Task: estimate the PBE+D3 result for rhombohedral K₂Mg(CO₃)₂ (R3̄m, rhombohedral).
Answer: E_form -1.97 eV atom⁻¹

Q: What does vdW-DF2 give for orthorhombic K₂AgVS₄ (Fddd, orthorhombic)?
A: The E_form is -1.12 eV atom⁻¹.

Q: What does vdW-DF2 give for GdRu2 (P63/mmc)?
A: The E_form is -0.35 eV atom⁻¹.
As measured, it has a formation enthalpy of -65.1 kJ/mol (powder, direct synthesis calorimetry).

Q: What does r2SCAN+D3 give for orthorhombic MgTe₂O₅ (Pbcn, orthorhombic)?
A: The E_form is -1.64 eV atom⁻¹.